First-principles data

1. Ti7Te (Fm-3m, cubic): PBEsol density of states within about 0.2 eV of the Fermi level 1.362 states/eV per atom, shear modulus (Hill average) 40.78 GPa, Young's modulus (Hill average) 110.1 GPa, elastic constant C11 139.5 GPa, elastic constant C12 113.0 GPa, elastic constant C44 82.61 GPa
2. CaYB2S6 (R-3, rhombohedral): BLYP energy of formation -1.3 eV/atom
3. PuSn3 (Pm-3m, cubic): LDA (remark: not the ground state) volume 23 Å³/atom; vs experiment: volume 24.81 Å³/atom (diffraction)
4. AlCu6 (C2/m): PBEsol density 8.248 g/cm³, mean distance to the nearest neighbour 2.513 Å, lattice constant a 8.465 Å, lattice constant b 2.626 Å, lattice constant c 7.411 Å, β of the conventional cell 93.83 °
5. Ta4NbSe10 (Cm, monoclinic): r2SCAN+D3(BJ) energy of formation -0.9 eV/atom
6. ferrous selenate (Cmcm, orthorhombic): HSE06 (remark: not the ground state; doubtful: it relaxed to a cell whose proportions differ from the given one's by over 8%) volume 11 Å³/atom
7. TiSn3S7Se (R3m, rhombohedral): PBEsol calculated band gap 0.3 eV
8. CuTi2Te4 (C2/m): r2SCAN calculated band gap 0.0 eV
9. chalcopyrite zinc tin diphosphide (I-42d, tetragonal), +2% biaxial strain in the (110) plane: HSE06 volume 23 Å³/atom
10. NbW3S4Se4 (P-6m2, hexagonal): rev-vdW-DF2 volume 19 Å³/atom
11. Sc2In3Ga2N7 (I4mm), at 6 GPa: r2SCAN calculated smallest direct gap 0.962 eV
12. TiCuNiGa (F-43m): PET-OMat-S (machine-learned potential) energy of formation -0.4 eV/atom
13. Cu6ZnGa (P-6m2): SOGGA11 volume 13 Å³/atom
14. TiMo4Ge3 (I4/mmm, tetragonal): RPA@r2SCAN energy of formation 0.0 eV/atom
15. Pb4As2O (I4mm, tetragonal): PBEsol energy of formation -0.2 eV/atom
16. Ba6SiGeO2 (I-42m, tetragonal), +3% uniaxial strain along [110]: HSE06 calculated smallest direct gap 0.289 eV